| Compound | Symmetry | Case | Method | Remark | Result | expt. |
|---|---|---|---|---|---|---|
| HfMoN2 | P-6m2 | (11-20) surface, 8.8 Å film | AM05 | - | density of states N(E) averaged over approximately E_F ± 0.2 eV 0.440 states/eV per atom | - |
| ordered Ga₀.₅Al₁.₅O₃ | R3, #146 | Sn incorporated on the Al sublattice (site 1 of 3), substituted fraction x = 1/12 | DFT-PBEsol | - | a 4.908 Å; cell parameter along the c axis 13.22 Å; avg. dopant–NN distance (6 neighbors) 2.156 Å; change in cell volume per atom 3.984 % | - |
| Pb2Cd2SSe3 | Pm | - | PW91 | doubtful: it includes the strain energy of another functional's geometry | formation energy from the elements -0.5 eV/atom | - |
| Mo4S5Se3 | P3m1 | Bi substituting for Mo (site 1 of 4), 1 in 12 | vdW-DF | doubtful: it includes the strain energy of another functional's geometry | substitutional energy 5.0 eV | - |
| Co3InPbS2 | R-3m | Ga substituting for In, 1 in 4 | DFT-PBEsol | - | a 5.290 Å; cell parameter along the c axis 13.33 Å; avg. dopant–NN distance (6 neighbors) 2.604 Å; change in cell volume per atom -1.226 % | - |
| cesium-I | - | - | SCAN | - | volume per atom 118 Å3/atom | volume 110.45 Å³/atom (5 K, diffraction) |
| AuKS | Cmcm, #63 | - | DFT-r2SCAN | - | a 6.318 Å; lattice constant b 7.849 Å; cell parameter along the c axis 6.673 Å; ρ 5.381 g/cc; mean nearest-neighbour distance 2.618 Å; minimum interatomic distance 2.319 Å | a = 6.304, b = 7.85, c = 6.52 Å (diffraction, on the paper's own axes) |
| wurtzite aluminum nitride | - | neutral missing N atom, 36 atoms per supercell | DFT-PBEsol | - | mean outward NN displacement Δr around the defect -0.027 Å; maximum host-atom displacement Δr_max 0.035 Å | - |
| AgAu₂ | - | (0001) thin film, t_film ≈ 14 Å, surface ∥ parent {111}_cubic | DFT-r2SCAN | - | computed band gap E_g 0.0 eV | - |
| R-niobium pentoxide | C2/m, #12 | - | SevenNet-0 (machine-learned potential) | - | volume per atom 15 Å3/atom | volume 14.64 Å³/atom (diffraction) |
| Pt2CoNiGa3Al3 | Pm | - | DFT-r2SCAN | doubtful: it includes the strain energy of another functional's geometry | ΔE_mix vs. Pm Pt₂Ni₂Ga₃Al₃ and Pm Pt₂Co₂Ga₃Al₃ -4.601 meV per atom | - |
| zinc germanate | I-42d, #122 | (110) face, 7.6 Å thick | HSE06@PBE | - | E_vac − E_VBM 8.9 eV | - |
| As₂Br₂NbV | Cm, #8 | ultrathin sheet, 1L nanosheet | PBE+D3(BJ) | - | magnetic moment per atom 0.2 μ_B/atom | - |
| ordered Al₀.₇₅In₀.₂₅Sb | P-43m, #215 | Sn incorporated on the Sb sublattice, substituted fraction x = 1/16 | SCAN | doubtful: it includes the strain energy of another functional's geometry | substitutional energy 1.0 eV | - |
| ordered AlP₀.₇₅Sb₀.₂₅ | P1, #1 | S incorporated on the P sublattice (site 2 of 3), substituted fraction x = 1/12 | DFT-r2SCAN | - | a 3.996 Å; lattice constant b 6.900 Å; cell parameter along the c axis 6.893 Å; avg. dopant–NN distance (4 neighbors) 2.437 Å; change in cell volume per atom -0.581 % | - |
| I₄S₃Sb₄Se | Pm, #6 | - | PET-MAD-S 1.6+D3(BJ) (machine-learned potential) | - | Hill-averaged shear modulus G_H 11.21 GPa; Hill-averaged Young's modulus 28.54 GPa; highest Γ-point phonon frequency of the simulation cell 320.7 1/cm; ΔE_mix vs. Pnma SbSeI and Pnma SbSI 1.995 meV per atom; Poisson's ratio (Voigt–Reuss–Hill average) 0.274 | - |
| antimony telluride | - | Br incorporated on the Te sublattice (3-fold site) in a sheet, substituted fraction x = 1/21 | PBE+D3 | doubtful | electron work function 4.2 eV | - |
| C₂Na₂Pd | P-3m1, #164 | (11-20) face, 4.5 Å thick | DFT-PBEsol | - | conduction band minimum below the vacuum level 1.9 eV | - |
| LiNiO₇P₂ | C2, #5 | - | DFT-r2SCAN | - | density of states N(E) averaged over approximately E_F ± 0.4 eV 0.237 states/eV per atom; DOS spin polarization near E_F 19.51 %; maximum site-projected spin moment 0.980 μ_B | - |
| NTi₃Zn₃ | Fd-3m, #227 | neutral missing Zn atom (6-fold site), 28-atom cell, μ_i = μ_i(pure element) | DFT-PBE | doubtful: it includes the strain energy of another functional's geometry | defect formation enthalpy ΔH_f 1.7 eV | - |
| MgNi₂Sn | Fm-3m, #225 | (110) face, 8.7 Å thick | DFT-PBE | - | electron work function 4.1 eV | - |
| beta-sodium disulfide | P6₃/mmc, #194 | (11-20) face, 11.3 Å thick | DFT-PBEsol | - | computed band gap E_g 1.1 eV | - |
| S₄VW | P-6m2, #187 | neutral Li interstitial, 24 atoms per supercell | DFT (LDA) | doubtful: the cells may differ in a second way, such as a distortion that only some of them made, so their differences needn't come from the stated change | density of states N(E) averaged over approximately E_F ± 0.4 eV 0.341 states/eV per atom | - |
| antifluorite Li2S | Fm-3m | (110) surface, 8.1 Å film | DFT-PBE | - | γ_surf 0.5 J m⁻² | - |
| beta-cristobalite silica | I-42d, #122 | (110) face, 8.9 Å thick | PBE+D4 | - | computed band gap E_g 4.4 eV | bulk SiO2 (quartz, P3121): band gap 9.0 eV (approximate) |
| ordered Na₂MgSe₁.₅S₀.₅ | Fmm2, #42 | - | DFT-PBEsol | - | Hill-averaged shear modulus G_H 10.78 GPa; Hill-averaged Young's modulus 28.22 GPa; highest Γ-point phonon frequency of the simulation cell 310.7 1/cm; ΔE_mix vs. P-4m2 Na₂MgSe₂ and P-4m2 Na₂MgS₂ 1.333 meV per atom; Poisson's ratio (Voigt–Reuss–Hill average) 0.309; longitudinal acoustic velocity (polycrystalline average) 3.928 km/s | - |
| hafnium disulfide | - | neutral missing S atom in a sheet, 36-atom cell, S-rich growth conditions | PET-OMat-S+D3(BJ) (machine-learned potential) | - | defect formation enthalpy ΔH_f 3.4 eV | - |
| aluminum | Fm-3m, #225 | (110) face, 5.7 Å thick | DFT-PBEsol | doubtful | density of states N(E) averaged over approximately E_F ± 0.2 eV 0.261 states/eV per atom | - |
| ordered RbBSe₂.₂₅S₀.₇₅ | P1, #1 | - | PW91 | doubtful: it includes the strain energy of another functional's geometry | ΔE_mix vs. P21/c RbBSe₃ and P21/c RbBS₃ 0.503 meV per atom | - |
| ordered Sb₂S₁.₅Te₁.₅ | C2/m, #12 | (010) face, 8.1 Å thick | PET-MAD-S 1.6 (machine-learned potential) | - | γ_surf 0.1 J m⁻² | - |
| C₇GeSi₈ | Pm, #6 | - | DFT-PBE | - | density of states N(E) averaged over approximately E_F ± 0.4 eV 0.084 states/eV per atom | - |
| CNNb₂ | Pnnm, #58 | - | AM05 | doubtful: it includes the strain energy of another functional's geometry | ΔE_mix vs. P63/mmc NbN and P63/mmc NbC -17.32 meV per atom | - |